Q: What does r2SCAN give for the zirconium copper germanide Zr3Cu4Ge6 (I4/mmm)?
A: The calculated Eg is 0.00 eV.

Task: estimate the a Pourbaix diagram (r2SCAN, with tabulated energies of ions and oxides) result for Mg2GeO4 (Fd-3m) (pH: 7).
Answer: energy above the Pourbaix hull at pH = 7 and E = 1.23 V 0.14 eV/atom, fraction of non-O, non-H atoms dissolved or released as gas at pH 7 and 1.23 V 100 % and volume ratio of oxygen-containing solid products to the parent phase at pH 7 and 1.23 V 0.0

Task: estimate the r2SCAN result for Tl3AsO4 (thallium(I) arsenate) (P63).
Answer: bulk modulus 11 GPa

Task: estimate the r2SCAN result for Sc4Pb2C (I4/mmm).
Answer: net magnetization 0.00 μB per atom

Task: estimate the the study of a defect (r2SCAN, against HSE06's band edges) result for the Ag interstitial in Sr2GeO4 (strontium orthogermanate) (Pna21).
Answer: defect formation enthalpy at mid-gap EF under the growth conditions most favourable to the defect 2.82 eV and ΔEf of the interstitial (EF at mid-gap, μ of the pure element) 2.82 eV

Q: What does r2SCAN give for intermetallic NdCu6In6 (Immm) (remark: 4f moments left out)?
A: The net magnetization is 0.00 μB per atom.

Q: What does r2SCAN give for Ti5Si3C (P63/mcm)?
A: The shear elastic modulus is 120 GPa and the Young's modulus of elasticity is 288 GPa.

Q: What does r2SCANh give for the copper gallium aluminum oxide Cu8Ga7AlO16 (C2/m)?
A: The net magnetization is 0.00 μB per atom.

Task: estimate the r2SCAN result for Ca2SnGeSi2O10 (P-1).
Answer: net magnetization 0.00 μB per atom

Q: What does r2SCAN give for Ca2PbO4 (calcium plumbate) (Pbam)?
A: The effective mass of electrons is 0.41 m_0.

Q: What does r2SCAN give for the intermetallic Y3Rh2Au3(10-11) surface (P-62m)?
A: The specific surface energy is 1.31 J/m2.

Task: estimate the r2SCAN result for a (110) slab of yttrium molybdenum nitride YMoN3 (C2/c) (remark: perhaps lowered by a distortion).
Answer: specific surface energy 1.32 J/m2

Q: What does r2SCAN+rVV10 give for Ge2Te3 (R-3)?
A: The shear elastic modulus is 11 GPa and the Young's modulus of elasticity is 27 GPa.

Q: What does r2SCAN give for the manganese aluminum antimonide Mn2Al2Sb (C2/m)?
A: The ΔEf is -0.02 eV/atom.

Task: estimate the r2SCAN+rVV10 result for the SbBF8(010) surface (Cmcm).
Answer: semi-local DFT electron affinity (EA) 5.42 eV and ionization potential (semilocal DFT) 10.90 eV

Task: estimate the r2SCAN result for a (100) slab of lutetium molybdenum oxide Lu2MoO6 (C2/c) (on: anion).
Answer: H adsorption energy at an anion site 0.08 eV

Task: estimate the r2SCAN result for Ga15Sn8NbO32 (P1).
Answer: ΔEf -1.80 eV/atom

Task: estimate the GLLB-SC result for the copper magnesium indium telluride CuMg2InTe4 (I-42m).
Answer: calculated offset of the lowest direct bandgap above the fundamental bandgap with the GLLB-SC functional 0.00 eV

Q: What does r2SCAN give for a neutral N-site vacancy in anti-rutile dititanium nitride?
A: The net moment change per monovacancy (ΔM_vac) is 0.00 μB.

Task: estimate the r2SCAN+U result for Mo8Sc7CoBa16O48 (Fmmm).
Answer: net magnetization 0.00 μB per atom

Task: estimate the r2SCAN result for a neutral N vacancy in Ba3MoN3 (R-3).
Answer: net moment change per monovacancy (ΔM_vac) 0.78 μB

Q: What does r2SCAN+rVV10 give for HgCd2Te3 (P3m1)?
A: The shear elastic modulus is 13 GPa and the Young's modulus of elasticity is 37 GPa.

Q: What does r2SCAN+rVV10 give for the (103) surface of CdSiSb2 (I-42d)?
A: The specific surface energy is 0.66 J/m2.

Q: What does HSEsol give for In7SbAs8S32 (I-4)?
A: The ΔEf is -0.24 eV/atom.

Task: estimate the r2SCAN, of the electrons alone, at long wavelengths result for scheelite-type BaMoO4 (I41/a).
Answer: refractive index n 1.837 and birefringence Δn 0.007

Task: estimate the r2SCAN result for the zirconium nickel arsenide Zr16NiAs15 (Im-3m).
Answer: shear elastic modulus 70 GPa and Young's modulus of elasticity 176 GPa

Task: estimate the r2SCAN result for the (041) surface of Sc2ZrCo (Cmcm) (no spin).
Answer: electron work function 3.22 eV

Task: estimate the r2SCAN result for Nd3Te2 (Pnma).
Answer: bulk modulus 61 GPa

Q: What does r2SCAN give for the barium ruthenium molybdenum oxide Ba24RuMo7O48 (P-1)?
A: The shear elastic modulus is 39 GPa and the Young's modulus of elasticity is 103 GPa.

Q: What does r2SCAN give for a dilute V solute in Ir2B (P63/mmc)?
A: The solution energy of V is -1.30 eV, the solution energy of V at the solubility limit is 0.92 eV and the V impurity relaxation volume Ω_rel is -0.9 Å³.

Task: estimate the r2SCAN result for the (231) surface of TiOsSi (Ima2).
Answer: specific surface energy 2.27 J/m2

Q: What does r2SCAN give for the (110) surface of Cu2CdSiTeS3 (Cm)?
A: The specific surface energy is 0.45 J/m2.